Calculated properties

Within GFN1-xTB (tight binding), hexagonal-diamond Ge in P6₃/mmc, No. 194 (uniaxial [11̄00] strain of +1%) is found to have a softest optical mode frequency at q = 0 (negative if unstable) of 49.19 cm^-1.

Within SCAN, 1T-PdSe₂ (uniaxial [0001] strain of -2%) is found to have a calculated band-gap energy of 0.00 eV. When unstrained PdSe2 (Pbca) is measured, the band gap is 0.4 eV (powder, resistivity).

tetragonal CuZrMg₂ in P4/mmm, No. 123 was studied in mBEEF, where its mean atomic volume equals 18.5 Å3/atom.

Within MACE-MPA-0 (machine-learned potential), tetragonal Ge₃Te in P4/mmm, No. 123 is found to have a C44 of 14.38 GPa, an isotropic Poisson ratio (VRH) of 0.275, a speed of sound (longitudinal, polycrystalline) of 3.903 km/s, a polycrystalline transverse sound velocity of 2.176 km/s and a Debye temperature derived from elastic moduli of 251.8 K.

Within r²SCAN+rVV10, rhombohedral ordered MnS₀.₂Se₀.₆Te₀.₂ in R3m, No. 160 (remark: not the ground state) is found to have a net magnetic moment μ of 2.50 μB per atom.

Within HSE06+BSE, trigonal SrGeSO₆ in P312, No. 149 is found to have a binding energy E_b of the lowest-energy direct exciton of 1.269 eV and a refractive index at 589 nm including excitonic effects of 1.820.

Within DFT (PBEsol), rock-salt InP in Fm-3m (+0.5% biaxial strain in the (110) plane) is found to have a mean atomic volume of 20.4 Å3/atom. When unstrained InP (F-43m) is measured, the volume is 25.27 Å³/atom (diffraction).

tetragonal Sr₄AsBiO in I4mm, No. 107 was studied in DFT (r2SCAN) (remark: doubtful: two programs disagree under PBEsol), where its mean clamped-ion dielectric constant equals 7.353 and its directionally averaged long-wavelength refractive index equals 2.712.